Calculated properties

Task: estimate the rVV10 result for FePt2 intermetallic in P-3m1.
Answer: cell volume per atom 15.2 A^3/atom

As measured, unstrained PdPb2 (I4/mcm) has a volume of 22.95 Å³/atom (diffraction).
Q: What does DFT-PBE give for PdPb2 intermetallic in I4/mcm (ε_[001] = +1.5%, uniaxial)?
A: The cell volume per atom is 24.4 A^3/atom.

Q: What does DFT-PBEsol give for AuCu3Sn4 in C2/m (-1.5% biaxial strain in the (001) plane)?
A: The cell volume per atom is 19.0 A^3/atom.

Measurements on unstrained AgTlI2 (I4/mcm) find a volume of 33.30 Å³/atom (diffraction).
Q: What does SevenNet-0 (machine-learned potential) give for AgTlI2 (silver thallium iodide) in I4/mcm (+1% biaxial strain parallel to (001))?
A: The cell volume per atom is 36.1 A^3/atom.